With HSE06, we obtain for TiMoVO6 (space group P-31c) (lattice fixed to that of TiMoTaO6) a max. atomic spin moment ms of 1.804 μ_B. With mBEEF, we obtain for CsNiBr3 (space group P63/mmc) a max. atomic spin moment ms of 1.540 μ_B. With BEEF-vdW, we obtain for VO (space group I-4m2) a max. atomic spin moment ms of 1.850 μ_B. Calculations on cubic double perovskite Sr2CrNbO6 (magnetic moments reversed on every other (111) plane) with r2SCAN yield a max. atomic spin moment ms of 2.734 μ_B and a ΔE vs. ferromagnetic start of -31.08 meV per Cr atom. Calculations on Ba4TiRuO8 (space group Cmmm) (uniaxial strain ∥ [010]: -0.5%) with HSE06 yield a max. atomic spin moment ms of 1.476 μ_B. With HSE06, we obtain for SrB2MnO6 (space group R-3) (spin spiral, turn angle 120°) a max. atomic spin moment ms of 2.953 μ_B and a ΔE vs. the calculation with initially parallel spins of 6.980 meV per Mn atom. With r2SCAN+rVV10, we obtain for TiVMn2S8 (space group P1) a max. atomic spin moment ms of 3.136 μ_B and a total energy with respect to the P-1 configuration with 67% unlike-atom pairs of -7.476 meV/atom. Calculations on FePd (space group Pm-3m) with PBEsol (remark: not the ground state) yield a max. atomic spin moment ms of 3.005 μ_B. Measurements on FePd (CuAu (L1_0) type, ordered, P4/mmm) find an ordered moment of 2.9 μB (for Fe, extrapolated to 0 K, neutron diffraction and magnetization). With PBEsol, we obtain for Li2MnCl4 (space group I-42m) (+0.8% (001) biaxial strain) a max. atomic spin moment ms of 4.331 μ_B, an E_MCA (positive: easy axis, negative: easy plane) of -0.002 meV/atom, a MAE density (easy axis if positive) of -0.016 MJ/m³, a μ_orb of the most magnetic element of 0.003 μ_B, an E_strain of 0.016 meV/atom and an average in-plane stress (tensile positive) of 0.074 GPa. Calculations on MnS2 (space group R-3m) with r2SCAN+rVV10+SOC yield a max. atomic spin moment ms of 3.151 μ_B and a maximum absolute site-resolved orbital moment m_orb of 0.001 μ_B. In experiments on MnS2 (pyrite, Pa-3), the ordered moment is 5 μB (for Mn). Calculations on Sr3MgFe2O9 (space group P-3m1) (-4.5% (0001) biaxial strain) with PBEsol+U yield a max. atomic spin moment ms of 2.958 μ_B. With PBEsol, we obtain for Pu4BiAs3 (space group Pm-3m) a max. atomic spin moment ms of 4.753 μ_B, a Hill-averaged Poisson ratio of 0.263, a polycrystalline longitudinal elastic wave velocity vl of 3.402 km/s, a polycrystalline shear wave velocity of 1.930 km/s and a Debye temperature (elastic) of 216.1 K. Calculations on wolframite-type NiMoO4 (-1% (001) biaxial strain) with PBEsol yield a max. atomic spin moment ms of 1.439 μ_B, an E_strain of 2.012 meV/atom and an average in-plane stress (tensile positive) of -2.840 GPa. Experimentally, unstrained NiMoO4 (C2/m) has an ordered moment of 1.62 μB (for Ni, 1.5 K, neutron powder diffraction). With r2SCAN+D3(BJ), we obtain for C4H12Br4FeP (space group F-43m) (+2% biaxial strain parallel to (001), zero out-of-plane strain) a max. atomic spin moment ms of 3.865 μ_B, an E_strain of 0.677 meV/atom and an average in-plane stress (tensile positive) of 0.336 GPa. With r2SCAN, we obtain for Na3CrCl6 (space group P-31c) a max. atomic spin moment ms of 2.721 μ_B. Calculations on Pr2Zr2O5S2 (space group I4/mmm) (at a pressure of 7.5 GPa) with HSE06 yield a max. atomic spin moment ms of 1.900 μ_B. Calculations on Cu2MnHfS4 (space group I-42m) (+2% (010) biaxial strain) with LC-ωPBE yield a max. atomic spin moment ms of 4.491 μ_B. Calculations on Co5Pd4Ni (space group P3m1) (uniaxial strain ∥ [1-100]: +1%) with PBEsol yield a max. atomic spin moment ms of 1.916 μ_B and a uniaxial stress (tension positive) of 2.474 GPa. Calculations on Cr3AgO8 (space group C2/m) with r2SCAN yield a max. atomic spin moment ms of 2.631 μ_B and a median ħω of optical transitions of 3.347 eV. Calculations on Eu2H3Cl (space group P-3m1) (+2.4% (0001) biaxial strain) with LDA yield a max. atomic spin moment ms of 6.807 μ_B. Calculations on Cs2ReF6 (space group P-3m1) (-1.5% (0001) biaxial strain) with r2SCAN yield a max. atomic spin moment ms of 2.566 μ_B, an E_strain of 1.760 meV/atom and an average in-plane stress (tensile positive) of -0.765 GPa. Calculations on Ba2UMnS6 (space group Fm-3m) (+1.5% uniaxial strain along [110], other dimensions held) with r2SCAN+SOC yield a max. atomic spin moment ms of 4.031 μ_B and a maximum absolute site-resolved orbital moment m_orb of 0.417 μ_B. With SOGGA11, we obtain for Cs2UI6 (space group P-3m1) a max. atomic spin moment ms of 2.123 μ_B. With HSE06, we obtain for RuGaCl6 (space group R-3) a max. atomic spin moment ms of 0.804 μ_B.